Calculated properties

## tetragonal TiSiN (I4̄m2)
PBEsol results
remark: doubtful: it includes the strain energy of another functional's geometry
ΔHf: -0.7 eV atom⁻¹

## Ga7P3Sb4 (R3m)
PW91 results
remark: doubtful: it includes the strain energy of another functional's geometry
ΔHf: -0.2 eV atom⁻¹

## InSb (indium(III) antimonide)
PBEsol results
volume: 35 Å³ per atom
expt.: volume = 33.98 Å³/atom (diffraction)

## hcp copper (P6₃/mmc)
PET-OMat-S (machine-learned potential) results
volume: 12 Å³ per atom
expt.: Cu (Fm-3m): volume = 11.50 Å³/atom (diffraction)

## Ca2SbF (P4/mmm)
SevenNet-0 (machine-learned potential) results
B0: 43 GPa

## InAlN2 (P3m1)
LDA results
calculated band gap: 0.3 eV
expt.: Al0.5In0.5N (alloy, wurtzite, P63mc): optical gap = 2.56 eV (film, sputtered on sapphire, degenerate n-type 10^20-10^21 cm-3, Burstein-Moss shifted)

## rhombohedral CuNbO₃ (R3̄c), -3% [112̄0] uniaxial strain
PBE results
a: 5.245 Å
unit-cell parameter c: 14.48 Å
mass density: 6.060 g cm⁻³
mean distance to the closest neighbouring atom: 1.986 Å
shortest O nearest-neighbour distance: 1.974 Å
longest O–X distance (X = first-shell neighbor): 2.025 Å

## W3MoO12 (P4), +1% uniaxial strain along [001]
PBE results
strain energy per atom: 0.549 meV/atom
σ (uniaxial, tension positive): 1.117 GPa

## Sc2TeSe (P3m1), +1.6% biaxial strain in the (0001) plane
rVV10 results
remark: doubtful: the average over energy may be far from the value at the Fermi level itself, and can even change the other way
N(E) within ~0.4 eV of EF: 0.611 states/eV per atom

## orthorhombic perovskite barium titanium oxide
CHGNet 0.3.0 (machine-learned potential) results
volume: 14 Å³ per atom
expt.: volume = 12.87 Å³/atom (diffraction)

## trigonal Sn₂S₂SeTe (P3m1), biaxially strained by +2% in the (0001) plane, cell otherwise fixed
PBE+D3(BJ) results
N(E) within ~0.2 eV of EF: 0.242 states/eV per atom
strain energy per atom: 6.955 meV/atom
mean in-plane stress σ∥ (positive = tensile): 2.293 GPa

## hexagonal CdMg (P6̄m2), in the CdZn lattice
PBE results
B0: 76 GPa

## trigonal Al₄Te₂SeS (P3m1)
GW (G₀W₀@PBE) results
calculated Eg (direct): 2.320 eV

## W2MoO9 (Cmmm), -2.25% uniaxial strain along [010], other dimensions held
PBEsol results
calculated band gap: 0.3 eV

## cubic Mn₃Ga (Fm3̄m), biaxially strained by +1% in the (001) plane, cell otherwise fixed
PBE results
remark: not the ground state
mean distance to the closest neighbouring atom: 2.507 Å
shortest Mn nearest-neighbour distance: 2.507 Å
longest Mn–X distance (X = first-shell neighbor): 2.507 Å

## hexagonal MgMn₆Sn₆ (P6/mmm), under biaxial strain of -1% in the (0001) plane
PBEsol results
volume: 17 Å³ per atom

## tetragonal RuNiAl₄ (I4/mmm), under biaxial strain of -1.5% in the (001) plane
PBEsol results
calculated band gap: 0.0 eV

## trigonal PbSi₅Ge₆ (P3m1)
PBEsol results
ΔHf: 0.1 eV atom⁻¹

## CuAu-type GaInAs₂, under biaxial strain of -1% in the (001) plane
PBEsol results
remark: without LO-TO splitting
maximum zone-center phonon frequency (no LO-TO splitting): 242 1/cm

## monoclinic Ni₃CdGe₄O₈ (Pm)
HSE06 results
remark: not the ground state
maximum atom-resolved spin moment: 1.691 μ_B

## InNbO4 (C2/m)
MACE-MPA-0 (machine-learned potential) results
volume: 15 Å³ per atom
expt.: InNbO4 (P2/c): volume = 11.96 Å³/atom (diffraction)

## monoclinic Pd₂Ni₂GeSi₃ (Pm), under biaxial strain of -1.5% in the (001) plane
WC results
N(E) within ~0.2 eV of EF: 0.304 states/eV per atom
strain energy per atom: 4.256 meV/atom
mean in-plane stress σ∥ (positive = tensile): -3.305 GPa

## orthorhombic FeNiB (Ima2), under biaxial strain of +1.2% in the (001) plane
WC results
magnetization M: 0.7 μB/atom

## cubic PdCoNi₂ (F4̄3m)
LDA results
magnetization M: 0.8 μB/atom

## 2H-aluminium phosphide, [112̄0]–[0001] shear strain: +2.25%
PBEsol results
strain energy per atom: 1.159 meV/atom
shear component of the stress tensor: 0.806 GPa

## trigonal NbMoS₃Se (P3m1), P = 1.5 GPa
GFN1-xTB (tight binding) results
remark: doubtful: it relaxed to a cell whose proportions differ from the given one's by over 8%
volume: 17 Å³ per atom

## B2 cobalt aluminide, +2.25% [001] uniaxial strain
r2SCAN results
calculated band gap: 0.0 eV
expt.: unstrained CoAl (Pm-3m): band gap = 0 eV (metallic, no gap)

## NbWMo2Se8 (Pmm2), +3% biaxial strain in the (010) plane, other dimensions held
PBE+D3(BJ) results
strain energy per atom: 22.72 meV/atom
mean in-plane stress σ∥ (positive = tensile): 5.885 GPa

## SnSi2N4 (P21/m)
PET-OMAD-S (machine-learned potential) results
ΔHf: -0.7 eV atom⁻¹

## hexagonal close-packed rhenium, P = 5 GPa
LDA results
N(E) within ~0.2 eV of EF: 0.823 states/eV per atom
average Fermi velocity: 5.847 10⁵ m/s

## A-lanthanum(III) oxide
AM05 results
remark: doubtful: it includes the strain energy of another functional's geometry
ΔHf: -3.4 eV atom⁻¹
expt.: formation enthalpy = -1794 kJ/mol (A-type)

## orthorhombic Ta₂CN (Pmmm)
PBE results
N(E) within ~0.4 eV of EF: 0.365 states/eV per atom